Calculated properties

rutile-type tantalum dioxide
functional: mBEEF
mean atomic volume: 11.6 Å3/atom
experiment: TaO2 (I41/a): volume = 11.31 Å³/atom (diffraction)

cubic BaSrGa [F-43m]
functional: HSE06
E_form: -0.18 eV/atom

NaMnSb [P4/nmm], -1% uniaxial strain along [100]
functional: HSE06
c: 7.228 Å
calculated density: 4.088 g/cm3
mean distance to the closest neighbouring atom: 2.929 Å
distance from manganese to the closest atom in its first coordination shell: 2.822 Å
maximum first-shell bond length around manganese: 2.835 Å
average Poisson strain: 0.202 %
experiment: unstrained NaMnSb (Cu2Sb type, P4/nmm): density = 4.39 g/cm³ (measured density); unstrained NaMnSb (P4/nmm): c = 7.515 Å (powder, 24 K, neutron diffraction)

orthorhombic ordered Mg0.25Zn0.75Te0.75Se0.25 [Amm2]
functional: HSE06
calculated E_g: 1.61 eV

LuOs2Si2 [I4/mmm]
functional: PBEsol
elastic Debye temperature θ_D: 341.6 K

hexagonal NaIr3B [P6/mmm]
functional: r2SCAN
calculated E_g: 0.00 eV

tetragonal MgTl2SnS4 [I-42m]
functional: PBEsol
C33: 93.30 GPa
C44: 9.66 GPa
ν_H: 0.311
longitudinal wave velocity of the polycrystalline aggregate: 2.971 km s⁻¹
polycrystalline transverse sound velocity: 1.557 km s⁻¹
elastic Debye temperature θ_D: 178.9 K

Nb4ZnAlC2 [P-6m2]
functional: PBEsol
remark: without LO-TO splitting
maximum zone-center phonon frequency (no LO-TO splitting): 664 cm⁻¹